DFT results

## type-II clathrate Na$_{3}$Si$_{17}$
vdW-DF2 results
volume: 21.2 Å³/atom

## thallium cadmium tin selenide (Tl$_{2}$CdSnSe$_{4}$) (I-42m)
vdW-DF-cx results
volume: 27.2 Å³/atom

## δ-CsPbI3 (Pnma)
r²SCAN results
volume: 46.6 Å³/atom
observed: volume = 47.46 Å³/atom (295 K, diffraction)

## chalcopyrite ZnGeAs2 (I-42d)
HSE results
volume: 22.8 Å³/atom
observed: volume = 22.40 Å³/atom (diffraction)

## Re2O7 (P212121)
HSE results
remark: it relaxed far from the starting structure
volume: 16.3 Å³/atom
observed: volume = 14.38 Å³/atom (diffraction)

## wurtzite-derived N$_{3}$PZn$_{2}$
r²SCAN+D4 results
volume: 10.3 Å³/atom

## protonated trititanate (Ti$_{3}$O$_{5}$(OH)$_{2}$) (C2/m)
HSEsol results
volume: 11.3 Å³/atom
observed: volume = 11.31 Å³/atom (300 K, diffraction)

## caesium tin iodide (CsSnI$_{3}$) (Pnma)
LAK results
remark: it relaxed far from the starting structure
volume: 48.7 Å³/atom
observed: volume = 43.59 Å³/atom (300 K, diffraction)

## iron(III) selenite (Fe$_{2}$(SeO$_{3}$)$_{3}$) (P6$_{3}$/m)
r²SCAN+rVV10 results
volume: 13.8 Å³/atom
observed: volume = 14.04 Å³/atom (293 K, diffraction)

## D022 tantalum trialuminide
HSE results
volume: 15.6 Å³/atom
observed: volume = 15.75 Å³/atom (293 K, diffraction)

## cesium triiodogermanate (CsGeI$_{3}$) (R3m)
revPBE results
remark: it relaxed far from the starting structure
volume: 57.4 Å³/atom
observed: volume = 42.79 Å³/atom (293 K, diffraction)

## rutile zinc(II) fluoride
PBE0 results
volume: 11.7 Å³/atom
observed: volume = 11.55 Å³/atom (diffraction)

## β-Ag$_{8}$Se$_{6}$Sn
GGA-PBEsol results
remark: it relaxed far from the starting structure
volume: 22.2 Å³/atom
observed: volume = 22.80 Å³/atom (diffraction)

## AsCNb$_{2}$ MAX phase
r²SCANh results
volume: 14.3 Å³/atom

## alpha-Hg$_{3}$K$_{2}$S$_{8}$Sn$_{2}$
revPBE results
volume: 32.7 Å³/atom
observed: volume = 27.20 Å³/atom (293 K, diffraction)

## C15 LuFe2 (Fd-3m)
HSEsol results
volume: 16.4 Å³/atom

## Heusler MnPd$_{2}$Sn
AM05 results
volume: 15.7 Å³/atom
observed: volume = 16.25 Å³/atom (diffraction)

## matlockite-type bismuth(III) oxyiodide
LAK results
volume: 26.7 Å³/atom
observed: volume = 24.34 Å³/atom (295 K, diffraction)

## indium trifluoride (InF$_{3}$) (R-3c)
HSEsol results
volume: 15.7 Å³/atom
observed: volume = 15.19 Å³/atom (diffraction)

## dicalcium germanide (Ca$_{2}$Ge) (Pnma)
vdW-DF3-opt2 results
volume: 27.0 Å³/atom
observed: Ca2Ge (P63mc): volume = 31.39 Å³/atom (diffraction)

## bismuth gallium oxide (Bi$_{2}$Ga$_{4}$O$_{9}$) (Pbam)
vdW-DF2 results
volume: 14.3 Å³/atom
observed: volume = 12.65 Å³/atom (293 K, diffraction)

## AgBiP$_{2}$S$_{6}$ (P-1)
vdW-DF2 results
volume: 25.0 Å³/atom
observed: volume = 21.67 Å³/atom (293 K, diffraction)

## Ag$_{2}$GeS$_{3}$ (Cmc2$_{1}$)
rev-vdW-DF2 results
volume: 22.4 Å³/atom
observed: volume = 22.06 Å³/atom (diffraction)

## disodium metasilicate (Na$_{2}$SiO$_{3}$) (Cmc2$_{1}$)
MS2 results
volume: 12.7 Å³/atom
observed: volume = 12.58 Å³/atom (diffraction)

## antifluorite diberyllium boride
HSE results
volume: 7.9 Å³/atom
observed: volume = 8.49 Å³/atom (diffraction)

## zinc blende cadmium monosulfide (F-43m)
LDA results
volume: 23.9 Å³/atom
observed: volume = 24.81 Å³/atom (diffraction)

## potassium metasilicate (K$_{2}$SiO$_{3}$) (P2$_{1}$/c)
PET-OMat (a learned potential that was trained on PBE), at its own relaxed structure and not DFT's results
volume: 17.8 Å³/atom
observed: volume = 16.80 Å³/atom (diffraction)

## HfPtSn (F-43m)
r²SCAN+rVV10 results
volume: 21.1 Å³/atom
observed: volume = 20.94 Å³/atom (diffraction)

## BrCdHgS (Cmmm)
HSEsol results
volume: 26.8 Å³/atom

## B33 PdZr
r²SCAN+D4 results
volume: 18.9 Å³/atom

## cotunnite-type thorium disulphide
BLYP results
volume: 24.1 Å³/atom
observed: volume = 22.25 Å³/atom (diffraction)

## B$_{3}$Cd$_{4}$O$_{10}$Y (Cm)
r²SCAN+D3 results
volume: 11.8 Å³/atom
observed: volume = 11.94 Å³/atom (293 K, diffraction)